Calculated properties

LAK run on cubic NbN (remark: doubtful: the pseudopotential, basis or grid may have caused an error) finished: volume = 11 Å³/atom; vs experimental value: volume = 10.52 Å³/atom (diffraction)